Calculated properties

| crystal | symmetry | system | experiment | functional | remark | ionization energy [eV] |
|---|---|---|---|---|---|---|
| 1T-tin(IV) selenide | - | atomically thin sheet, 1-layer | - | r²SCAN+rVV10 | - | 6.30 |
| aluminum nitride | - | (11-20)-oriented film, approximately 11 Å thick, with Ga on the outermost Al sites | - | PBE | - | 6.03 |
| scheelite-type thorium germanate (0 0 1) surface | - | thickness t = 5.7 Å | - | r²SCAN+D3(BJ)-ATM | - | 6.89 |
| CaMoO4 | - | (001) film, about 8 Å thick, with S for the outermost O | - | PBEsol | - | 6.51 |
| cadmium zinc selenide (Cd3ZnSe4) | No. 156 | (11-20) slab, thickness t = 6.3 Å | - | LDA | - | 5.96 |
| hafnium tin oxide (HfSnO4) | No. 65 | (1 0 0) slab, thickness t = 6.8 Å | - | PW91 | - | 7.66 |
| copper indium telluride (1 1 0) surface | No. 122 | thickness t = 4.4 Å | - | LDA | - | 4.97 |
| sodium barium phosphide (NaBaP) | No. 189 | (10-10) slab, thickness t = 13.6 Å | - | PBEsol | - | 2.42 |
| tin silicide (SnSi3) | No. 160 | (11-20) slab, H-terminated 6.0 Å slab | - | PBE | - | 4.81 |
| aluminium bromide | No. 12 | atomically thin sheet, 2 layers thick | - | PBE+D4 | - | 6.95 |
| titanium orthosilicate (0 0 1) surface | No. 4 | thickness t = 4.8 Å | - | HSE06 | - | 7.17 |
| Bi4S3Se3 | No. 6 | atomically thin sheet, 2 layers thick | - | r²SCAN+rVV10 | doubtful | 5.56 |
| hafnium titanium sulfide (HfTiS4) | No. 10 | atomically thin sheet, 1-layer | - | LDA | - | 6.19 |
| BiSbSe2Te | C2/m | sheet, 1 layer | - | PBE+D3(BJ) | - | 5.59 |
| lead sulphide (11-20) surface | No. 186 | thickness t = 6.2 Å | PbS (Fm-3m): ionisation energy 5 eV (photoemission threshold) | PBE | - | 5.02 |
| STeW | No. 160 | atomically thin sheet, 1-layer | - | PBE | doubtful | 4.34 |
| silver(I) chloride | - | (110)-oriented film, roughly 10 angstroms thick | - | HSE06 | - | 6.41 |
| CaBrCl | P2/m | (110) surface, 14.2 Å film | - | LDA | - | 6.91 |
| YScN2 | P4/mmm | (110) surface, 21.3 Å film | - | r2SCAN | - | 3.35 |
| indium gallium aluminum phosphide (InGaAlP3) | No. 8 | (0 1 0) slab, thickness t = 6.0 Å | - | MS2 | - | 5.69 |
| indium gallium telluride (In3GaTe4) | No. 121 | (1 0 0) slab, thickness t = 8.3 Å | - | PBEsol | - | 4.96 |
| AlGaSeTe | - | atomically thin sheet | - | PBE | doubtful | 5.28 |
| orthorhombic germanium monosulfide | No. 62 | atomically thin sheet, 3 layers thick | GeS (orthorhombic (GeS-type, Pnma)): ionisation energy 5.7 eV (photoemission) | r2SCAN | - | 5.11 |
| tin platinum sulfide (SnPtS4) | No. 74 | (1 1 0) slab, thickness t = 5.1 Å | - | PBEsol | - | 5.65 |